Computed values

In$_{2}$O$_{8}$TaV (Amm2) | DFT (PBE) | formation energy referenced to the Cmcm phases of InVO$_{4}$ and InTaO$_{4}$: 7.963 meV/atom
γ-germanium nitride (Fd$\bar{3}$m), In on the Ge site (4-fold site), 1 in 12 | DFT (PBEsol) (remark: doubtful: the moment doesn't fit the electron count, so bands are partly filled on this k-mesh) | total spin magnetic moment of the cell: 0.780 μB | highest spin moment of any atom: 0.042 μB
copper aluminum oxide (Pna2$_{1}$), (100) facet, 5.2 Å film | MACE-MPA-0 (machine-learned potential) | surface energy γ: 0.5 J/m^2
tetragonal scheelite bismuth vanadate | DFT (PBEsol) | volume: 13 Å^3/atom [lab value: BiVO4 (Pbcn): volume 13.44 Å³/atom (diffraction)]